| Compound | Symmetry | System | Method | Calculated band gap [eV] | experiment |
|---|---|---|---|---|---|
| Al₂AsBi (112̄0) | P3m1 | film 12.8 angstroms in thickness | LAK | 1.0 | - |
| NiLaMg₂ | Cmcm | - | DFT (LDA) | 0.0 | - |
| Co2PtNiAl4 | P4/mmm | (110) surface, 4.0 Å film | DFT (PBEsol) | 0.0 | - |
| PtTe2 | P-3m1 | - | DFT (LDA) | 0.0 | PtTe2 (1T monolayer, P-3m1): band gap 0.51 eV (monolayer, film, scanning tunneling spectroscopy) |
| TaNb3O10 | Pm | - | HSE06@PBE | 4.5 | - |
| HfSe₂ | - | sheet | HSEsol | 1.1 | - |
| NaCO2 | P21/c | (001) surface, 20.8 Å film | hybrid DFT (HSE06) | 0.0 | - |
| HfSSe | P3m1 | sheet, thickness of 2 layers | HSE06@PBE | 1.5 | - |
| MoSeTe | R3m | - | HSE06@PBE | 0.9 | - |
| AlInN₂ | P3m1 | - | B3PW91 | 2.4 | Al0.5In0.5N (alloy, wurtzite, P63mc): optical gap 2.56 eV (film, sputtered on sapphire, degenerate n-type 10^20-10^21 cm-3, Burstein-Moss shifted) |
| zinc-blende ZnSe (110) | - | film 12.2 angstroms in thickness | DFT (PBE) | 1.7 | bulk ZnSe (zincblende, F-43m): band gap 2.67 eV |
| ScAg2 | I4/mmm | (100) surface, 7.1 Å film | DFT (PBE) | 0.0 | - |